{"compound": "stishovite (SiO2)", "space_group": "P42/mnm", "system": "+2.4% uniaxial strain along [110]", "method": "PBEsol", "low-frequency dielectric constant": 12, "lab value": "unstrained SiO2 (amorphous, fused silica): static permittivity 3.75 (293 K)"}
{"compound": "Ba2O3", "space_group": "I41md", "method": "PBE", "low-frequency dielectric constant": 21}
{"compound": "anatase-type ZrO2", "space_group": "I41/amd, #141", "system": "-3% (110) biaxial strain", "method": "PBEsol", "low-frequency dielectric constant": 16, "lab value": "unstrained ZrO2 (phase not stated): static permittivity 25 (approximate value)"}
{"compound": "Na2HCl", "space_group": "R-3m, #166", "system": "+3% (0001) biaxial strain, out-of-plane dimension fixed", "method": "PBEsol", "low-frequency dielectric constant": 11}
{"compound": "ScAl3O6", "space_group": "R3, #146", "method": "PBEsol", "low-frequency dielectric constant": 13}
{"compound": "SrCd2F6", "space_group": "P-3m1", "method": "PBEsol", "low-frequency dielectric constant": 9}
{"compound": "Sn3SiO8", "space_group": "R-3, #148", "method": "PBE", "remark": "doubtful", "low-frequency dielectric constant": 28}
{"compound": "LuOCl", "space_group": "P4/nmm, #129", "method": "r²SCAN", "remark": "doubtful: it relaxed to a cell whose proportions differ from the given one's by over 8%", "low-frequency dielectric constant": 18}
{"compound": "wurtzite ZnSe", "method": "PBEsol", "remark": "doubtful", "low-frequency dielectric constant": 10, "lab value": "ZnSe (phase not stated): static permittivity 9.1 (single crystal, low frequency, cubic)"}
{"compound": "ZrHfO4", "space_group": "I-4m2, #119", "system": "+1.5% (001) biaxial strain", "method": "PBEsol", "low-frequency dielectric constant": 16, "lab value": "Hf0.5Zr0.5O2 (alloy, Pca21): static permittivity 36 (10 nm film, 1 kHz, zero bias, oxygen-rich (10 s ozone dose), ferroelectric, small-signal capacitance)"}
{"compound": "GeSi3C4", "space_group": "P3m1, #156", "system": "-1.5% (0001) biaxial strain, out-of-plane dimension fixed", "method": "PBEsol", "low-frequency dielectric constant": 11}
{"compound": "Zn2SSe", "space_group": "Pmn21", "system": "+1.6% biaxial strain in the (010) plane", "method": "PBEsol", "low-frequency dielectric constant": 10}
{"compound": "O3-NaRhO2", "system": "-0.75% (0001) biaxial strain", "method": "PBEsol", "low-frequency dielectric constant": 10}
{"compound": "tetragonal perovskite PbTiO3", "system": "-1.2% (100) biaxial strain", "method": "PBE", "low-frequency dielectric constant": 35, "lab value": "unstrained PbTiO3 (P4mm): static permittivity 200 (ceramic, approximate)"}
{"compound": "wurtzite AlSb", "method": "r2SCAN+D3(BJ)", "low-frequency dielectric constant": 11, "lab value": "AlSb (zincblende, F-43m): static permittivity 11"}
{"compound": "wurtzite CuI", "space_group": "P63mc, #186", "method": "PBE", "remark": "doubtful", "low-frequency dielectric constant": 8, "lab value": "CuI (phase not stated): static permittivity 6.5 (4 K)"}
{"compound": "HfZr2TiO8", "space_group": "C222", "method": "PBEsol", "low-frequency dielectric constant": 22}
{"compound": "LiBr", "space_group": "P63/mmc, #194", "system": "-3% (10-10) biaxial strain", "method": "PBE", "low-frequency dielectric constant": 12, "lab value": "unstrained LiBr (Fm-3m): static permittivity 13.25 (tabulated)"}
{"compound": "Zn3SSe2", "space_group": "P3m1, #156", "system": "uniaxially strained by +0.5% along [1-100]", "method": "PBEsol", "low-frequency dielectric constant": 10}
{"compound": "InAlPAs", "space_group": "Pmm2, #25", "system": "at 0.5 GPa", "method": "PBE", "remark": "doubtful", "low-frequency dielectric constant": 13}
{"compound": "HfTiSi2O8", "space_group": "I-4m2", "method": "PBE", "low-frequency dielectric constant": 19}
{"compound": "ZrTiCo2Bi2", "space_group": "P-4m2, #115", "system": "in the ZrTiCo2Sb2 lattice", "method": "PBEsol", "remark": "doubtful", "low-frequency dielectric constant": 30}
{"compound": "w-BN", "space_group": "P63mc, #186", "system": "uniaxially strained by +0.5% along [0001]", "method": "PBEsol", "low-frequency dielectric constant": 7, "lab value": "unstrained BN (phase not stated): static permittivity 7.1"}
{"compound": "Cs4HfGeCl12", "space_group": "R-3m, #166", "method": "r²SCAN", "low-frequency dielectric constant": 5}
{"compound": "MgZn2S2Se", "space_group": "P3m1", "method": "PBEsol", "low-frequency dielectric constant": 9}
{"compound": "Be2C", "space_group": "Fm-3m", "system": "+2.4% biaxial strain in the (110) plane", "method": "PBEsol", "low-frequency dielectric constant": 16}
{"compound": "BaSrTi2O6", "space_group": "R3m, #160", "system": "+2% (0001) biaxial strain", "method": "r2SCAN+D3(BJ)-ATM", "low-frequency dielectric constant": 71, "lab value": "unstrained Ba0.5Sr0.5TiO3 (alloy, Pm-3m): static permittivity 1164 (ceramic, 298 K)"}
{"compound": "alpha-cristobalite-like CO2", "space_group": "P41212", "system": "-3.6% biaxial strain in the (001) plane", "method": "PBEsol", "low-frequency dielectric constant": 7, "lab value": "unstrained CO2 (Pa-3): static permittivity 2.12 (polycrystal, 96% dense, time-domain reflectometry)"}
{"compound": "calcite-type NaNO3", "system": "+1.5% (0001) biaxial strain", "method": "PBEsol", "low-frequency dielectric constant": 6, "lab value": "unstrained NaNO3 (R-3c): static permittivity 5.2 (293 K)"}
{"compound": "NaNbO3", "space_group": "R3c", "method": "PBEsol", "low-frequency dielectric constant": 53, "lab value": "NaNbO3 (perovskite, Pbcm): static permittivity 350"}
{"compound": "LiBPbO4", "space_group": "I-4, #82", "method": "PBEsol", "low-frequency dielectric constant": 11}
{"compound": "InS", "space_group": "P63/mmc", "method": "PBE+D3(BJ)", "remark": "doubtful", "low-frequency dielectric constant": 10}